Simulation summary

tetragonal AuRbC2 in P4/mmm, tetragonal, (110) face, t_film = 12.6 Å by PBEsol => electron affinity (EA) 2.9 eV
OII-HfO2, cadmium substitutional on hafnium (CdHf), 1 out of 8 by PBEsol => total spin magnetic moment of the cell 2 Bohr magnetons, maximum atom-resolved spin moment 0.338 Bohr magnetons
MgNi3 in C2/m, Cd substituting for Mg (20-fold site), 1 in 9 by r2SCAN => energy of substitution 0.7 eV
β-V2Mn2O7 in C2/m, monoclinic by r2SCAN => volume per atom 12 Å^3/atom [lab value: volume = 12.85 Å³/atom (diffraction)]